Task: estimate the DFT-r2SCAN result for Gd3Co4Ge4 [Immm].
Answer: enthalpy of formation -0.53 eV per atom

Q: What does the study of a defect (r2SCAN+rVV10, against HSE06's band edges) give for a C_As center in Ca5Sn2As6 [Pbam]?
A: The ΔE_f of the defect at midgap under optimal growth conditions for its formation is 2.68 eV.

Task: estimate the r2SCAN+rVV10, against HSE06's band edges result for a Sb_S center in SbS2 [C2/m].
Answer: donor ionisation energy (E_C − E_D) 1.12 eV, defect acceptor level above the valence band edge 0.60 eV and deepest defect level measured from the nearest band edge 0.60 eV

Task: estimate the DFT-r2SCAN result for ZrBi [Cmcm].
Answer: elongation ratio of the Wulff shape 1.07, flatness of the Wulff construction 1.276, dominant facet family's share of the equilibrium crystal shape (ECS) area 31 %, mean specific surface energy of the Wulff polyhedron 0.91 J m-2, formation energy of a 5 nm nanoparticle -0.289 eV per atom and equilibrium morphology sphericity 0.91

Q: What does DFT-r2SCAN give for a Th2RuAl3(21-30) slab [P63/mmc] (remark: perhaps lowered by a distortion)?
A: The surface energy per unit area is 1.41 J m-2.

Task: estimate the DFT-HSE06 result for cubic BaSnO3 [Pm-3m].
Answer: n-type Fermi surface complexity factor N_v*K* from HSE06 1, smallest principal electron effective mass (HSE06) 0.21 m0, HSE06 conduction-band effective mass in the heavy-mass direction 0.21 m0, assured electron complexity factor (HSE06) 1, assured HSE06 electron DOS effective mass 0.21 m0 and minimum direct CB1–CB2 splitting near the CBM (HSE06, up to 5 eV) 3.92 eV

Task: estimate the DFT-r2SCAN result for Ba3Hg8Sn3 [C2/m].
Answer: modulus of elasticity in shear 12 GPa and Young's modulus 31 GPa

Task: estimate the DFT-r2SCAN result for InGeO3 [P-31m].
Answer: enthalpy of formation -1.66 eV per atom

Q: What does DFT-HSE06 give for La8YSc7O24 [P-1]?
A: The enthalpy of formation is -3.66 eV per atom.

In the lab, Cu2V2O7 (Fdd2) shows an ordered moment of 0.84 μB (for Cu, 5 K, neutron powder diffraction).
Q: What does r2SCAN+U+rVV10 give for ziesite (copper(II) pyrovanadate)?
A: The site magnetic moment (max.) is 0.72 μB, the μ_0M is 0.00 T and the lowest energy among non-FM spin configurations, referenced to FM is -7 meV per magnetic atom.

Q: What does r2SCAN+rVV10 give for bismuthyl nitrate [Aem2]?
A: The enthalpy of formation is -0.77 eV per atom.

Task: estimate the r2SCAN+rVV10 result for CsAuSiS3 [C2/m].
Answer: computed bandgap energy 2.22 eV

Task: estimate the RPBE result for the (100) surface of Ti3V3Ge5 [C2/m] (remark: on (100), next to Ti).
Answer: activation barrier E_a for H2O(ads) dissociation calculated with the RPBE functional 0.56 eV and E_TS for H2O dissociation in RPBE -0.452 eV

Experimentally, Cu2ZnSnSe4 (I-4) has a band gap of 1.0 eV (direct).
Task: estimate the DFT-HSE06 result for kesterite CZTSe.
Answer: computed bandgap energy 0.80 eV

Task: estimate the DFT-r2SCAN result for a Ca4FeO6(01-12) slab [R-3c].
Answer: surface energy per unit area 0.93 J m-2

Q: What does DFT-r2SCAN give for Si2BAs [R3m]?
A: The computed E_g (direct) is 0.94 eV.

Q: What does DFT-HSE06 give for Sb2TeSe2 [R3m]?
A: The computed bandgap energy is 0.49 eV.

Q: What does DFT-r2SCAN give for AlIr2O6 [P321]?
A: The crystal density is 9.49 g/cc, the decomposition energy (negative if stable) is 56 meV per atom, the cohesive energy of the solid is 5.39 eV per atom and the N(E_F) is 0.44 per eV per atom.

Q: What does DD-RSH-CAM with spin-orbit coupling give for orthorhombic zinc silicon nitride [Pna21]?
A: The computed bandgap energy is 5.61 eV.

Q: What does DFT-r2SCAN give for a Ta3Si2(111) slab [P4/mbm]?
A: The WF is 4.52 eV.

Q: What does r2SCAN+rVV10 give for ScAsS [Pnma]?
A: The crystal density is 4.67 g/cc, the decomposition energy (negative if stable) is 27 meV per atom, the cohesive energy of the solid is 5.01 eV per atom and the N(E_F) is 0.01 per eV per atom.

Task: estimate the DD-RSH-CAM with spin-orbit coupling result for Zr3SnO8 [P1].
Answer: computed DD-RSH-CAM minimum direct gap minus fundamental gap 0.02 eV

Task: estimate the DFT-r2SCAN result for a Pt3Cd(111) slab [Pm-3m].
Answer: E_ads(C) from r2SCAN 1.53 eV, CH3 adsorption energy using the regularized-restored SCAN (r²SCAN) functional 0.53 eV and difference in adsorption energy (C minus CH3) at the r2SCAN level 1.00 eV

Task: estimate the DFT-HSE06 result for RbTaB2O6 [Pmn21].
Answer: computed bandgap energy 5.16 eV

Q: What does r2SCAN+rVV10 give for ordered In0.25Al0.75As [P-43m]?
A: The cell volume per atom is 23.9 Å3/atom.

Q: What does r2SCAN+rVV10 give for TiGeTe4 [Cmc21]?
A: The enthalpy of formation is -0.44 eV per atom.

Task: estimate the r2SCAN+rVV10 result for Ag2MgGeSe4 [I-4].
Answer: min. optical phonon freq. (Γ point) 14 cm-1 and maximum zone-center phonon frequency with LO-TO splitting 306 cm-1

Q: What does DFT-r2SCAN give for Ca2PuRu2 [C2/c]?
A: The elongation ratio of the Wulff shape is 1.26, the flatness of the Wulff construction is 1.04, the dominant facet family's share of the equilibrium crystal shape (ECS) area is 14.3 %, the mean specific surface energy of the Wulff polyhedron is 0.97 J m-2, the formation energy of a 5 nm nanoparticle is 0.036 eV per atom and the equilibrium morphology sphericity is 0.95.

Q: What does DFT-r2SCAN give for Mg13Ag3 [P-6m2]?
A: The cell volume per atom is 20.3 Å3/atom.

Q: What does a fit to the RPA's screening (on r2SCAN's bands) give for Ag3NbTe2Se2 [Cmm2]?
A: The screening wavenumber is 1.19 Å⁻¹.

Task: estimate the r2SCAN+rVV10 result for Tl2HgSnSe4 [I-42m].
Answer: magnetic moment 0.00 μB per atom

Task: estimate the an optimally tuned hybrid (PBE-based) result for tetragonal potassium azide.
Answer: computed direct–fundamental bandgap difference (optimally tuned hybrid functional) 0.00 eV, tuned short-range Fock exchange fraction α 42.7 % and ⟨r²⟩ − ⟨r⟩² of the Wannier function used for tuning 2.40 Å²